According to DFT (r2SCAN), Sr2Pt2In in C2/c has a ratio of the second-greatest to the greatest of the three principal plasma energies of 0.75, a share of sunlight that a flat surface absorbs of 44 %, a transmittance of daylight through a film 10 nm thick of 31 %, a plasmonic quality −ε1/ε2 at 633 nm of 0.17, a reflectance at 633 nm of 55 % and a contrast of the reflectance between polarisations at 633 nm of 20 points.
At the Meep, on r2SCAN level, Hf2PtCu in P21/m shows a wire-grid extinction ratio at 248 nm of 35.0 dB and a wire-grid transmittance at 248 nm of 44 %.
At the DFT (r2SCAN) level, CaNi3Al2 in P6/mmm shows a theoretical band gap of 0.00 eV.
According to HSE06, on the structure from r2SCAN, CaGd2O4 in Pnma has an electronic permittivity of 3.94.
At the HSE06, on the structure from r2SCANh, of the electrons alone, at long wavelengths level, BiScO4 in P2/c shows a refractive index in HSE06 of 2.182 and a birefringence in HSE06 of 0.135.
At the r2SCAN+rVV10 level, In4SbP3 in Amm2 shows a theoretical band gap of 0.00 eV.
According to r2SCAN+U+rVV10, Li4Co3Sn3Sb2O16 in Cm has a shear modulus of 69 GPa and a Young's modulus of 176 GPa.
According to DFT (r2SCAN), the MgZn2Te3(130) surface in Imm2 has a surface energy of 0.45 J/m².
Measurements on LiAlSe2 (Pna21) find a band gap of 3.6 eV (powder, optical band gap). At the an optimally tuned hybrid with spin-orbit coupling level, LiAlSe2 in Pna21 shows a theoretical band gap of 5.09 eV.
At the r2SCAN with the gap of HSE06, with independent particles level, La2Zr2O7 in C2/m shows a film's extinction coefficient k at 365 nm of 0.00 and a film's refractive index n at 365 nm of 1.94.
At the r2SCANh level, CuAlTeS in Cc shows an electronic permittivity of 6.89, a lowest optical vibration at Γ of 72 cm⁻¹ and a highest vibration at Γ, with the longitudinal shift of 459 cm⁻¹.
Experimentally, SnS2 (P-3m1) has a smallest direct gap of 2.88 eV (optical measurement) and a density of 4.5 g/cm³ (hexagonal). According to HSE06+D3, 1T-SnS2 has a theoretical least direct gap of 2.84 eV, a density of 4.65 g/cm³ and an energy above competing phases of -81 meV/atom.
At the DFT (r2SCAN) level, Ce2Pt6Al in P-3m1 shows a net magnetic moment of 0.00 μB per atom.
At the r2SCAN+U level, EuCu3O4 in Pm-3n shows a free path beyond which half of the heat is carried at 300 K by the Boltzmann equation in r2SCAN+U of 15.2 nm and a share of the heat-carrying phonons' scattering that is by four-phonon collisions at 300 K by the Boltzmann equation in r2SCAN+U of 4.0 %.
At the DFT (r2SCAN) level, Ca4Se3 in R-3m shows a bulk modulus of 40 GPa.
At the Meep, on r2SCAN with the gap of HSE06 level, Sr2RhO3 in Immm shows a contrast of the mask's dense lines of 100 % and a mask's difference in best focus between two pitches of 14.7 nm.